{"compound": "orthorhombic Rh2Si", "space_group": "Pnma, orthorhombic", "method": "optB86b-vdW", "lattice parameter a [Å]": 5.425, "b-axis lattice constant [Å]": 3.946, "c [Å]": 7.417, "lab value": "a = 5.41, b = 3.93, c = 7.38 Å (X-ray diffraction, on the paper's own axes)"}
{"compound": "RuB2-type OsB2", "method": "revTPSS", "lattice parameter a [Å]": 2.853, "b-axis lattice constant [Å]": 4.662, "c [Å]": 4.072, "lab value": "a = 4.684, b = 2.871, c = 4.075 Å (on the paper's own axes)"}
{"compound": "cubic Pd2ZrGa", "space_group": "Fm-3m, cubic", "method": "vdW-DF3-opt2", "lattice parameter a [Å]": 6.414, "lab value": "a = 6.375 Å (polycrystal, powder XRD)"}
{"compound": "α-CsCl", "space_group": "Pm-3m, cubic", "method": "HSE06+D3", "lattice parameter a [Å]": 4.069, "lab value": "a = 4.11 Å (CsCl type)"}
{"compound": "hexagonal CsMnBr3", "space_group": "P63/mmc, hexagonal", "method": "r²SCAN", "lattice parameter a [Å]": 7.691, "c [Å]": 6.469, "lab value": "a = 7.609 Å (CsNiCl3 type)"}
{"compound": "rhombohedral WCl6", "space_group": "R-3, rhombohedral", "method": "GGA-PBEsol", "lattice parameter a [Å]": 6.243, "c [Å]": 16.860, "lab value": "a = 6.09, c = 16.68 Å (α)"}
{"compound": "hP12-WB2", "space_group": "P63/mmc, hexagonal", "method": "SCAN", "lattice parameter a [Å]": 2.994, "c [Å]": 13.976, "lab value": "a = 2.981 Å (powder, 300 K, X-ray diffraction)"}
{"compound": "alpha-Fe2SiO4", "method": "r2SCAN+D4", "lattice parameter a [Å]": 10.350, "b-axis lattice constant [Å]": 6.041, "c [Å]": 4.813, "lab value": "a = 10.479 Å (300 K, time-of-flight neutron powder diffraction, on the paper's own axes)"}